DFT results

Ba2Os2Cu4P5 (space group I4/mmm) | PBEsol | elastic shear modulus: 44 GPa | Young's modulus of elasticity: 114 GPa
Zr3Co4Si4 (space group Immm) | r2SCAN (remark: the magnetic order is undecided) | net magnetic moment μ: 0.18 μB/atom
RuRh2Si4 (space group I4122) | r2SCAN | atomic volume: 14.5 Å3/atom
WOsB$_4$ (tungsten osmium boride) (space group Pmmn, no. 59) | r2SCAN | density: 12.55 g cm⁻³ | decomposition energy ΔE$_d$ (compound minus competing phases): 7 meV per atom | crystal binding energy relative to isolated atoms: 7.16 eV per atom | density of states at the Fermi energy: 0.17 per eV per atom
Tl4Ta3WO12 (space group R-3m), neutral O vacancy | r2SCAN+rVV10 | change in net spin moment caused by a single vacancy: 1.32 μB
UNF$_3$ (space group R$\bar{3}$c, no. 167) | r2SCAN+rVV10 | formation energy: -2.87 eV per atom
NaLa$_{23}$V$_7$O$_{44}$(PO$_4$) (space group P1, no. 1) | HSE06 | formation energy: -3.29 eV per atom
Ag$_2$In$_8$Sb$_4$As$_3$Te$_3$ (space group C2, no. 5) | r2SCAN | net magnetic moment μ: 0.00 μB/atom
SrCaSiO$_4$ (strontium calcium orthosilicate) (space group Pnma, no. 62), (100) face | r2SCAN | E$_{surf}$: 1.01 J m-2
Cs$_2$(SH)(SeH) (space group P4/m, no. 83) | r2SCAN+rVV10 | formation energy: -0.93 eV per atom
Mg$_9$Al$_2$P$_8$ (magnesium aluminum phosphide) (space group Cc, no. 9) | r2SCAN | net magnetic moment μ: 0.00 μB/atom
Ba$_4$La$_2$Fe$_3$GaO$_{12}$F$_2$ (space group P4mm, no. 99) | r2SCAN+U | B$_0$: 122 GPa
Sr$_5$Ru$_8$O$_{24}$(O$_2$)$_2$ (space group P$\bar{1}$, no. 2) | HSE06 | theoretical minimum direct energy gap: 1.90 eV
NaSr$_2$Y$_3$Ag$_3$Te$_9$ (space group Pnma, no. 62), (001) face | r2SCAN | workfunction: 3.88 eV
CaZr2O4 (space group Cmcm) | r2SCAN | atomic volume: 12.6 Å3/atom
MgB$_{10}$N$_{10}$ (space group P3m1, no. 156) | r2SCAN | net magnetic moment μ: 0.00 μB/atom
Cs$_3$Mn$_2$Se$_4$ (cesium manganese selenide) (space group Cmcm, no. 63) | r2SCAN+rVV10 | atomic volume: 35.6 Å3/atom
Zn2Ge3O8 (space group P-3) | r2SCAN | elastic shear modulus: 70 GPa | Young's modulus of elasticity: 189 GPa
MgTi$_2$N$_2$ (magnesium titanium nitride) (space group P4/nmm, no. 129) | r2SCAN | net magnetic moment μ: 0.00 μB/atom
scheelite-type sodium bismuth double tungstate (space group I$\bar{4}$, no. 82) | HSE06 | theoretical minimum direct energy gap: 4.74 eV | theoretical band gap with SOC: 3.64 eV [observed: NaBiW2O8 (alloy, I41/a): band gap 3.6 eV (10 K, optical transmission), band gap 3.5 eV (300 K, optical transmission)]
Ba4Sc3O8 (space group I4/mmm) | r2SCAN | atomic volume: 16.9 Å3/atom
VFe$_2$Co$_3$Pd$_6$ intermetallic (space group P4/mmm, no. 123) | r2SCAN | net magnetic moment μ: 0.88 μB/atom
ordered RuSb$_{0.25}$As$_{0.75}$ (space group Pm, no. 6) | r2SCAN | atomic volume: 16.1 Å3/atom
NbMoNi$_6$ intermetallic (space group P$\bar{6}$m2, no. 187) | r2SCAN | density: 9.53 g cm⁻³ | decomposition energy ΔE$_d$ (compound minus competing phases): 39 meV per atom | crystal binding energy relative to isolated atoms: 5.11 eV per atom | density of states at the Fermi energy: 0.67 per eV per atom
YbNb$_8$C$_6$As$_4$ (space group P2/m, no. 10) | r2SCAN | elastic shear modulus: 74 GPa | Young's modulus of elasticity: 189 GPa
Rb$_2$Ba$_3$RhTa$_3$O$_{13}$ (space group Cmcm, no. 63) | r2SCAN+rVV10 | elastic shear modulus: 65 GPa | Young's modulus of elasticity: 166 GPa
Na$_8$GdGa$_6$Ge$_5$O$_{24}$(CH$_4$)(BH$_4$) (space group P2, no. 3) | r2SCAN | atomic volume: 14.7 Å3/atom
TiTc$_2$Si (titanium technetium silicide) (space group Fm$\bar{3}$m, no. 225) | r2SCAN | atomic volume: 13.7 Å3/atom
Be$_2$ReO(OH)N$_2$ (space group Pmn2$_1$, no. 31) | the RPA on parting layers (on PBEsol's orbitals, with r2SCAN+rVV10's spacing and relaxation) | exfoliation energy in the random phase approximation: 76.9 meV/Å^2
CuZn$_{14}$Ga$_3$Al$_6$TaV$_7$N$_{32}$ (space group P1, no. 1) | r2SCAN | density: 5.35 g cm⁻³ | decomposition energy ΔE$_d$ (compound minus competing phases): 27 meV per atom | crystal binding energy relative to isolated atoms: 4.67 eV per atom
KAgY2F8 (space group P21/m) | r2SCAN | density: 4.92 g cm⁻³ | decomposition energy ΔE$_d$ (compound minus competing phases): 14 meV per atom | crystal binding energy relative to isolated atoms: 5.26 eV per atom
Pt$_3$Te (platinum telluride) (space group I4/mmm, no. 139) | r2SCAN+rVV10 | net magnetic moment μ: 0.00 μB/atom